With MACE-MPA-0 (machine-learned potential), we obtain for hexagonal AlV₄MgC₂ in P6̄m2 a single-crystal elastic constant C44 of 81.33 GPa, a polycrystalline Poisson's ratio ν (Hill average) of 0.273, an aggregate compressional wave velocity V_P of 7.589 km/s, a polycrystalline shear wave velocity of 4.243 km/s and an elastic-constant Debye temperature T_D of 603.0 K.

Calculations on rhombohedral Pb₃Mg₂S₃Se₂ in R3̄m with MACE-MPA-0 (machine-learned potential) yield a wavenumber of the lowest-lying optical phonon at the Brillouin zone centre (negative if imaginary) of 27.26 cm-1.

With WC, we obtain for zircon-type hafnium silicate (at 5 GPa) an average volume per atom of 10.5 Å^3/atom. Experimentally, HfSiO4 (I41/amd) at ambient pressure has a volume of 10.73 Å³/atom (diffraction).

Calculations on trigonal V₆CN₂ in P3̄1m (on the lattice of Ta6CN2) with GGA-PBEsol yield a 300 K lattice-scattering resistivity in the basal plane of 108.7 micro-ohm cm, a 300 K lattice-scattering resistivity along c of 61.65 micro-ohm cm, an electron-phonon coupling parameter of 0.565 and a mean free path l_e of conduction electrons at 300 K of 1.965 nm.

Calculations on orthorhombic AlInNSb in P222₁ with HSEsol (remark: doubtful: it relaxed to a cell whose proportions differ from the given one's by over 8%) yield a density of states within about 0.2 eV of the Fermi energy of 0.321 states/eV per atom.

With PET-OMat-S (machine-learned potential), we obtain for cubic NaPN₂ in Fd3̄m an average volume per atom of 12.7 Å^3/atom. In experiments on NaPN2 (I-42d), the volume is 10.78 Å³/atom (diffraction).

With HSE, we obtain for K2CaTiS4 in P2/m a calculated bandgap of 1.38 eV.

Calculations on monoclinic Ni₂CoPt₆Cd₃ in C2/m with GGA-PBEsol yield a density of states within about 0.4 eV of the Fermi energy of 0.886 states/eV per atom, an electron spin polarization in an energy window around E_F of -42.11 %, a G_VRH of 74.13 GPa, a Young's modulus (Voigt–Reuss–Hill average) of 198.3 GPa, a maximum local spin moment of 2.002 Bohr magnetons and a polycrystalline Poisson's ratio ν (Hill average) of 0.338.

With r²SCAN, we obtain for trigonal AlB₃P₂As₂ in P3m1 (-1% biaxial strain in the (0001) plane) a wavenumber of the lowest-lying optical phonon at the Brillouin zone centre (negative if imaginary) of 73.89 cm-1.

With GGA-PBEsol, we obtain for trigonal Ga₂Rh₂Ge in P3̄m1 (remark: without LO-TO splitting) a highest Γ-point phonon frequency of 235 cm-1.

Calculations on half-Heusler PtScSb (-1% biaxial strain in the (110) plane) with PET-MAD-S 1.6 (machine-learned potential) yield an average volume per atom of 21.1 Å^3/atom.

With PET-OMat-S+D3(BJ) (machine-learned potential), we obtain for orthorhombic ordered In₀.₄Ga₀.₆P₀.₈As₀.₂ in Imm2 a G_VRH of 38.12 GPa, a Young's modulus (Voigt–Reuss–Hill average) of 96.75 GPa, a highest Γ-point phonon frequency of the simulation cell of 369.2 cm-1, a polycrystalline Poisson's ratio ν (Hill average) of 0.269, a H_V (empirical estimate) of 5.756 GPa and an aggregate compressional wave velocity V_P of 5.085 km/s.

Calculations on tetragonal AuCuBa₂O₄ in P4/mmm (-3% biaxial strain in the (100) plane) with r²SCAN yield a wavenumber of the lowest-lying optical phonon at the Brillouin zone centre (negative if imaginary) of 73.45 cm-1.

Calculations on monoclinic SbNS₂F₆ in C2/m (at 3 GPa) with HSE06+D3(BJ) yield a calculated bandgap of 3.31 eV.

With LDA, we obtain for monoclinic Na₂KPOS₃ in Cm a CBM effective mass of 1.11 mₑ.

Calculations on monoclinic Pt₂Co₃Rh in P2/m with AM05 (remark: doubtful: it includes the strain energy of another functional's geometry) yield an E_form of -0.02 eV per atom.